Calculated properties

In2Sc4N3Sb3 (space group P3m1) / r²SCAN+rVV10 / formation energy from the elements -0.72 eV atom⁻¹
WTi2ReS8 (space group P-6m2), (0001) plane strained biaxially by +1.6% / DFT (LDA) (remark: doubtful: the average over energy may be far from the value at the Fermi level itself, and can even change the other way) / electronic density of states near the Fermi level (within about 0.4 eV) 0.383 states/eV per atom
matlockite (PbFCl) (space group P4/nmm), -2% biaxial strain in the (100) plane / DFT (LDA) / calculated band gap 3.08 eV [measured: unstrained PbFCl (P4/nmm): band gap = 5.2 eV (single crystal, reflection spectroscopy)]
CoPdCu (space group P-3m1), (0001) plane strained biaxially by +0.75% / SevenNet-0 (machine-learned potential) / V/N 13.2 Å3/atom